First-principles data

r2SCAN meta-GGA run on Ca3PN [Pnma] finished: incompressibility = 67 GPa
r2SCAN meta-GGA run on Sc2TeS2 [R-3m] finished: incompressibility = 25 GPa
r2SCAN+rVV10 run on Sc₂Se₂S [Fddd] finished: incompressibility = 58 GPa
r2SCAN+rVV10 run on HfOS [P2₁3] finished: incompressibility = 156 GPa
r2SCAN meta-GGA run on Co₃NiCu₈ [P3m1] finished: incompressibility = 179 GPa
r2SCAN+rVV10 run on Rh2SnTe [Pmn21] finished: incompressibility = 144 GPa
r2SCAN meta-GGA run on wurtzite ZnTe [P6₃mc] finished: incompressibility = 49 GPa; vs lab value: ZnTe (F-43m): bulk modulus = 51 GPa
r2SCAN meta-GGA run on SO₂ [Aea2] finished: incompressibility = 8 GPa
r2SCAN+rVV10 run on CuMg2AlTe4 [Pc] finished: incompressibility = 47 GPa
r2SCAN meta-GGA run on Fe7Ni16B6 [I4/mmm] finished: incompressibility = 223 GPa
r2SCAN meta-GGA run on MgAlF₅ [C2/c] finished: incompressibility = 62 GPa
r2SCAN+rVV10 run on ZnAl₂SnP₄ [I4̄] finished: incompressibility = 84 GPa
r2SCAN meta-GGA run on VCr₂B₄ [Immm] finished: incompressibility = 224 GPa
DFT (PBEsol) run on CoPt2Al2 [I4/mmm] finished: incompressibility = 210 GPa
r2SCAN meta-GGA run on CaThSb₂ [R3̄m] finished: incompressibility = 52 GPa
r2SCAN meta-GGA run on MgBe₂N₂ [P3̄m1] finished: incompressibility = 197 GPa
r2SCAN meta-GGA run on W₈TcSi [Pmma] finished: incompressibility = 306 GPa
r2SCAN meta-GGA run on Ca₃MgTe₄ [Cmmm] finished: incompressibility = 42 GPa
r2SCAN+U run on K₃Mo₄O₁₂ [R3̄] finished: incompressibility = 19 GPa
r2SCAN+rVV10 run on ZrNbBi [I4/mmm] finished: incompressibility = 117 GPa
r2SCAN+rVV10 run on Be₄Sb₂Te₃ [I4₁/amd] finished: incompressibility = 59 GPa
DFT (PBEsol) run on Al₂S₃ [Pbcn] finished: incompressibility = 104 GPa
r2SCAN meta-GGA run on Hf₉ZrInGa₃C₆Sb [P3m1] finished: incompressibility = 147 GPa
r2SCAN+rVV10 run on ordered Zn₂In₁.₅Al₁.₅SbN₆ [P1] finished: incompressibility = 163 GPa